Computed values

RbSb (P212121)
functional: PBE+D3
formation energy: -0.4 eV per atom
observed: formation enthalpy -100 kJ/mol (298.15 K, National Bureau of Standards selected value)

chalcopyrite AgGaSe2 (I-42d)
functional: SCAN
isotropic shear modulus: 18.3 GPa
isotropic Young's modulus: 49.7 GPa
isotropic Poisson's ratio: 0.359
elastic constant C11: 78.0 GPa
elastic constant C12: 49.7 GPa
elastic constant C13: 51.0 GPa
observed: C11 80.1 GPa (inelastic neutron scattering), C12 51.6 GPa (inelastic neutron scattering), C13 52.6 GPa (inelastic neutron scattering)